At the HLE17 level, SrSe (space group No. 194) shows a theoretical min. direct gap of 3.349 eV. In experiments on SrSe (NaCl type, Fm-3m), the smallest direct gap is 4.47 eV (single crystal, 2 K, direct gap at X point).
At the MVS level, ordered CdS0.4Se0.6 (space group No. 166) shows a theoretical min. direct gap of 1.197 eV.
According to r2SCAN+rVV10, RaS2 (space group No. 15) (-0.8% biaxial strain in the (001) plane) has a theoretical min. direct gap of 2.049 eV.
At the B3PW91 level, In5GaAs6 (space group No. 115) (on the lattice of In5GaP6) shows a theoretical min. direct gap of 1.374 eV.
At the DFT-HSE06 level, Mg2Cd2HgTe5 (space group No. 160) (-3.6% biaxial strain in the (0001) plane, other dimensions held) shows a theoretical min. direct gap of 1.494 eV, a strain energy E_s of 27.79 meV per atom and an average of the two in-plane principal stresses (tension taken as positive) of -3.827 GPa.
According to DFT-HSE06, cotunnite (PbCl2) (at 8 GPa) has a theoretical min. direct gap of 4.878 eV. Measurements on PbCl2 (Pnma) find a band gap of 4.86 eV (probably a direct gap, at an unstated temperature, from optical spectra, on microcrystals embedded in NaCl).
At the rev-vdW-DF2 level, CsKWO2F4 (space group No. 8) (+1.5% biaxial strain in the (001) plane) shows a theoretical min. direct gap of 2.693 eV.
According to DFT-PBEsol, Sr3SeO6 (space group No. 148) has a theoretical min. direct gap of 2.995 eV.
According to GW (G0W0@HSE06), ordered Ge0.75Si0.25 (space group No. 156) has a theoretical min. direct gap of 0.972 eV.
At the DFT-HSE06 level, TlAsF4 (space group No. 5) shows a theoretical min. direct gap of 5.783 eV.
According to DFT-PBEsol, HfSnO4 (space group P-421m) has a theoretical min. direct gap of 2.566 eV.
According to DFT-PBEsol, CsO (space group No. 64) (+0.75% uniaxial strain along [010]) has a theoretical min. direct gap of 1.906 eV.